Simulation summary

ZnTe in I-4m2, with +1.2% equibiaxial strain applied parallel to (001) by HSE06@PBE → computed largest energy gap near the Fermi level 1.877 eV, computed E<sub>LUMO</sub> − E<sub>HOMO</sub> 1.877 eV; vs experiment: unstrained ZnTe (cubic, F-43m): band gap = 2.26 eV (300 K)
PdCd<sub>3</sub> in Pm-3m, Co<sub>Pd</sub>, 1 in every 8 substituted by GGA-PBE (remark: doubtful: it includes the strain energy of another functional's geometry) → substitutional energy 1.9 eV
ordered Hf<sub>0.25</sub>Zr<sub>0.25</sub>Ti<sub>0.5</sub>Si<sub>2</sub> in Cm, neutral Ti<sub>Si</sub> (site 2 of 6), 24 atoms per supercell by r²SCAN → electronic DOS in a window of about ±0.4 eV centered on the Fermi energy 0.282 states/eV per atom
CsCNS in Pnma, (100)-oriented surface, 7.9 Å slab by r²SCAN → VBM depth below vacuum 5.7 eV
hexagonal ZnSe, (10-10)-oriented surface, 6.9 Å slab by GGA-PBE → computed band-gap energy 2.0 eV; vs experiment: bulk ZnSe (wurtzite, P63mc): band gap = 2.8 eV (300 K, direct)
Hf<sub>2</sub>TiC<sub>3</sub> in Cmmm, (010)-oriented surface, 6.8 Å slab by GGA-PBEsol → avg. NN distance r<sub>NN</sub> 2.219 angstrom, z<sub>max</sub> − z<sub>min</sub> of the slab's atomic positions 4.550 angstrom, shortest interatomic contact 2.122 angstrom
NbMoTe4 in P-6m2, neutral Te vacancy (next to 3 Nb), 24-atom cell, from the pure elements by SevenNet-0 (machine-learned potential) (remark: doubtful: it includes the strain energy of another functional's geometry) → E<sub>form</sub> 1.6 eV
baddeleyite-type HfO<sub>2</sub>, neutral Hf<sub>i</sub>, 24 atoms per supercell by HSE06@PBE → computed largest energy gap near the Fermi level 3.361 eV, computed E<sub>LUMO</sub> − E<sub>HOMO</sub> 0.836 eV; vs experiment: undoped HfO2 (monoclinic, P21/c): band gap = 6.0 eV (approximate)
ZrTiGe2Si2 in F222 by PET-OMat-S (machine-learned potential) → E<sub>f</sub> -0.5 eV/atom
Ga<sub>2</sub>AlN<sub>3</sub> in P3m1, (11-20)-oriented surface, 9.5 Å slab by DFT-LDA → computed smallest valence-to-conduction band gap at the same k-point 1.911 eV; vs experiment: Ga2AlN3 (alloy, P63mc): band gap = 4.09 eV (film, photoluminescence peak)
PbSnSTe in Pmmn, (100)-oriented surface, 6.5 Å slab by PET-MAD-S 1.6 (machine-learned potential) → E<sub>surf</sub> 0.5 J/m²
hexagonal Mn5Si3 in P63/mcm, Co substituting for Mn (8-fold site), 5% Co by GGA-PBE → cell length a 6.886 angstrom, cell parameter along the c axis 4.772 angstrom, average distance from the dopant site to its 8 nearest neighbors 2.402 angstrom, relative change in volume per atom -0.324 %